Calculated properties

At the DFT (LDA) level, ScMnO$_{3}$ (scandium manganese oxide) [P6$_{3}$/mmc, No. 194] shows a net magnetization of 0.73 μB per atom.
According to DFT (PBE), Fe$_{2}$O$_{6}$RuSb [R3, No. 146] has a net magnetization of 0.10 μB per atom.
According to r2SCAN+rVV10, C15 EuPd$_{2}$ has a net magnetization of 2.35 μB per atom. In experiments on it, the net moment is 2.33 μB/atom (by magnetisation measurements, on a single crystal).
At the TPSS level, Li2MnF5 [C2/c] (-1% uniaxial strain along [010]) (remark: not the ground state) shows a net magnetization of 0.50 μB per atom.
At the DFT (PBEsol) level, MnCoNiAl [P4mm] (+0.75% shear strain between [110] and [001]) shows a net magnetization of 1.13 μB per atom. In experiments on unstrained MnCoNiAl (alloy, Pm-3m), the saturation moment per atom is 1.225 μB (magnetometry).
At the PBE+U level, SrV6O16 [Amm2] shows a net magnetization of 0.00 μB per atom.
According to WC, intermetallic GdRu$_{2}$ [Fd-3m, No. 227] (+2.4% biaxial strain in the (001) plane) has a net magnetization of 2.23 μB per atom. In the lab, unstrained GdRu2 (C14, P63/mmc) shows a saturation moment per atom of 2.12 μB.
At the DFT (PBEsol) level, CoPdB (cobalt palladium boride) [Ima2, No. 46] shows a net magnetization of 0.24 μB per atom.
At the hybrid DFT (HSE06) level, Pr$_{2}$O$_{3}$ (praseodymium(III) oxide) [P-3m1, No. 164] (+0.5% uniaxial strain along [0001]) shows a net magnetization of 0.80 μB per atom.
According to DFT (LDA), Fe$_{3}$AlH (iron aluminum hydride) [Pm-3m, No. 221] (-2.4% uniaxial strain along [110], other dimensions held) has a net magnetization of 1.12 μB per atom.
According to DFT (PBE), CsCl-type MnZn (+1.6% biaxial strain in the (001) plane, other dimensions held) has a net magnetization of 0.00 μB per atom.
According to DFT (r2SCAN), hexagonal yttrium orthoferrite [P6$_{3}$/mmc, No. 194] (+1.5% biaxial strain in the (0001) plane) (remark: not the ground state) has a net magnetization of 1.00 μB per atom.
At the DFT (PBE) level, Li2MnMo3O8 [P63mc] shows a net magnetization of 0.36 μB per atom.
According to DFT (LDA), Se$_{4}$Te$_{4}$VW$_{3}$ [P3m1, No. 156] has a net magnetization of 0.06 μB per atom.
At the DFT (PBEsol) level, intermetallic Fe$_{5}$CoPtCu [P4/mmm, No. 123] shows a net magnetization of 1.86 μB per atom.
According to DFT (PBE), Na6CrP4 [P63mc] has a net magnetization of 0.00 μB per atom.
At the DFT (PBEsol) level, intermetallic Co$_{2}$AgAu [P-6m2, No. 187] (+1.5% uniaxial strain along [1-100]) shows a net magnetization of 0.91 μB per atom.
According to DFT (PBEsol), AsBrCuMn [P3m1, No. 156] (at 4 GPa) has a net magnetization of 0.93 μB per atom.
At the DFT (r2SCAN) level, BaFeF$_{4}$ (barium iron fluoride) [Cmc2$_{1}$, No. 36] shows a net magnetization of 0.00 μB per atom.
According to vdW-DF-C09, MnS$_{3}$Sb [R-3, No. 148] (-1.6% biaxial strain in the (0001) plane) has a net magnetization of 0.00 μB per atom.
According to DFT (PBE), intermetallic MnFePtNi$_{9}$ [P4mm, No. 99] (+3.6% shear strain between [110] and [001]) has a net magnetization of 1.01 μB per atom.
At the AM05 level, Mn$_{2}$BiCl (manganese bismuth chloride) [P3m1, No. 156] shows a net magnetization of 0.00 μB per atom.
At the DFT (PBE) level, Cd3Pr [R-3m] (+1% biaxial strain in the (0001) plane) shows a net magnetization of 0.00 μB per atom.
At the DFT (PBE) level, L12 FePd$_{3}$ shows a net magnetization of 1.08 μB per atom. As measured, it has a saturation moment per atom of 1.09 μB (Cu3Au type, 0 K, ordered state).